Experiment gives unstrained IrO2 (P42/mnm) a volume of 10.68 Å³/atom (diffraction). Within PBE, IrO2 (P42/mnm) (-2.4% biaxial strain in the (001) plane) is found to have a volume of 10.5 Å³ per atom.
antifluorite disodium telluride (at 3 GPa) was studied in HSE06@PBE, where its theoretical smallest direct gap equals 3.213 eV.
zinc-blende BeS (F-43m) (at 6 GPa) was studied in WC, where its mean electron mass equals 0.35 electron masses.
Experimentally, Li2S (Fm-3m) has a volume of 15.62 Å³/atom (diffraction). antifluorite dilithium sulfide was studied in PBEsol (remark: doubtful), where its volume equals 15.1 Å³ per atom.